Calculated properties

EuGe2-type CaSi2 (space group P-3m1) | GGA-PBEsol | unit cell dimension a 3.880 Å | c lattice constant 4.817 Å | D_calc 2.545 g/cc | ⟨d_NN⟩ 2.591 Å [lab value: a = 3.85, c = 5.2 Å (diffraction); CaSi2 (C12, R-3m): density = 2.5 g/cm³]